Simulation summary

According to PBEsol+SOC, fluorite-type AuAl2 has an electronic density of states near the Fermi level (within about 0.2 eV) of 0.294 states/eV per atom and a mean magnitude of the group velocity on the Fermi surface of 10.31 10⁵ m/s.

According to GW (G₀W₀@PBE), rock-salt ZnO (Fm-3m) (+4.5% biaxial strain in the (001) plane) has a theoretical minimum vertical band gap of 2.516 eV. In experiments on unstrained ZnO (P63mc), the band gap is 3.37 eV (powder, 10 K, photoluminescence).

At the DFT (LDA) level, InSb shows a VRH shear modulus G of 21.62 GPa, an isotropic Young's modulus in the Voigt–Reuss–Hill (VRH) scheme of 56.23 GPa, a C11 of 65.88 GPa, a C12 of 37.47 GPa, a C44 of 28.66 GPa and a ν_H of 0.300. In experiments on InSb (F-43m), the shear modulus is 24.2 GPa (zincblende, isotropic polycrystal average), the Young's modulus is 61.9 GPa (zincblende, isotropic polycrystal average), the C11 is 67 GPa (zincblende, single crystal, 298 K, adiabatic), the C12 is 37 GPa (cubic, single crystal, 298 K, adiabatic), the C44 is 30.2 GPa (ZnS type, single crystal, adiabatic) and the Poisson's ratio is 0.298 (isotropic average of measured elastic constants).

At the MACE-MPA-0 (machine-learned potential) level, In2GaAlO6 (Cm) shows a lowest zone-centre optic mode frequency (negative when imaginary) of 75.29 cm⁻¹.

At the DFT (LDA) level, a two-dimensional crystal of VSSe (remark: doubtful) shows a magnetic moment per atom of 0.0 μB/atom.

According to DFT (LDA), delafossite CuAlO2 (R-3m) has an average volume per atom of 10 Å^3/atom. Experiment gives CuAlO2 (R-3m) a volume of 10.04 Å³/atom (diffraction).

According to HSE06@PBE, Al4TeSeS2 (P3m1) (on the lattice of Ga4TeSeS2) has a theoretical energy band gap of 1.3 eV.

At the PET-MAD-S 1.6 (machine-learned potential) level, Ba2PdH6 (Cmce) shows a lowest zone-centre optic mode frequency (negative when imaginary) of 56.81 cm⁻¹.

According to MACE-MPA-0 (machine-learned potential), TiPtSe4 (P2/m) (remark: doubtful: it includes the strain energy of another functional's geometry) has a formation energy of -0.6 eV/atom.

According to PET-MAD-S 1.6 (machine-learned potential), alpha-WP2 (+1.2% uniaxial strain along [001]) has a strain energy E_s of 1.655 meV per atom and a uniaxial stress (tension positive) of 3.048 GPa.

According to PBE+D3(BJ), LiCuBr2 (P-4m2) (-1.5% biaxial strain in the (001) plane) has a strain energy E_s of 0.829 meV per atom and a ⟨σ_∥⟩ (tension positive) of -0.412 GPa.

According to SevenNet-l3i5 (machine-learned potential), H2TaNbO6 (R-3) (remark: without LO-TO splitting) has a highest optical phonon frequency at Γ of 1302 cm⁻¹.